Simulation summary

1. PbHg2Cl6 (space group No. 162): r²SCAN+rVV10 V/N 28 Å^3/atom
2. CaMoO4 (space group No. 141): r2SCAN meta-GGA V/N 15 Å^3/atom [lab value: CaMoO4 (I41/a): volume 12.98 Å³/atom (diffraction)]
3. NH2Se2Br2 (space group No. 2): r²SCAN+D4 V/N 21 Å^3/atom
4. IrBrF5 (space group No. 2): r2SCAN meta-GGA V/N 18 Å^3/atom
5. BaPt (space group No. 62): r2SCAN meta-GGA V/N 30 Å^3/atom [lab value: BaPt (P63/mmc): volume 30.01 Å³/atom (293 K, diffraction)]
6. D022 TaPd3 (space group I4/mmm): DFT (PBE) V/N 16 Å^3/atom [lab value: volume 15.01 Å³/atom (diffraction)]
7. Si2As2Te (space group No. 44): r2SCAN meta-GGA V/N 25 Å^3/atom
8. Ba2BiInS5 (space group Cmc21): r²SCAN+rVV10 V/N 27 Å^3/atom [lab value: volume 27.36 Å³/atom (293 K, diffraction)]
9. Nb3CoB4 (space group No. 71): DFT (PBE) V/N 11 Å^3/atom
10. YTa3Os2B4 (space group No. 47): DFT (PBE) V/N 13 Å^3/atom
11. NaNbO2 (space group No. 194): HSE06 hybrid DFT V/N 11 Å^3/atom [lab value: volume 11.01 Å³/atom (diffraction)]
12. CsRbI2 (space group R-3m): r²SCAN+rVV10 V/N 52 Å^3/atom
13. Mn2NiPd (space group No. 139): r2SCAN meta-GGA V/N 13 Å^3/atom
14. MnFeScTe3 (space group No. 188): r2SCAN meta-GGA V/N 24 Å^3/atom
15. RbNaSe (space group No. 129): r²SCAN+rVV10 V/N 30 Å^3/atom
16. Li2ZnCl4 (space group No. 82): DFT (PBE) V/N 24 Å^3/atom [lab value: Li2ZnCl4 (Fd-3m): volume 19.77 Å³/atom (diffraction)]
17. KMn2InTe4 (space group I-42m): r²SCAN+rVV10 V/N 34 Å^3/atom
18. Cs2MnCrS4 (space group No. 44): r2SCAN meta-GGA V/N 31 Å^3/atom
19. Ho3Mg3CuAu2H3 (space group No. 189): r2SCAN meta-GGA V/N 16 Å^3/atom
20. BaPb2IF5 (space group No. 129): r²SCAN+rVV10 V/N 20 Å^3/atom
21. Li2ZrP2 (space group No. 164): r²SCAN+rVV10 V/N 17 Å^3/atom
22. LuPtAs (space group No. 194): DFT (PBE) V/N 20 Å^3/atom
23. BeZnB4C4 (space group No. 6): r2SCAN meta-GGA V/N 9 Å^3/atom
24. Os3Ga2Ge3 (space group No. 118): r2SCAN meta-GGA V/N 15 Å^3/atom
25. A15 V3Co: DFT (PBE) V/N 13 Å^3/atom
26. B2H6 (space group No. 64): r²SCAN+D4 V/N 10 Å^3/atom [lab value: B2H6 (P21/c): volume 9.92 Å³/atom (diffraction)]
27. MgZr2Ru (space group P4/mmm): DFT (PBEsol) V/N 19 Å^3/atom
28. LuNiH3 (space group No. 63): r2SCAN meta-GGA V/N 9 Å^3/atom
29. GaAl3N4 (space group No. 31): HSE06 hybrid DFT V/N 11 Å^3/atom
30. La2Y4O9 (space group C2/m): r2SCAN meta-GGA V/N 15 Å^3/atom
31. FeSi-type ZrSb: r2SCAN meta-GGA V/N 23 Å^3/atom
32. MgAl2B6 (space group No. 191), spin-unpolarized: DFT (PBE) V/N 9 Å^3/atom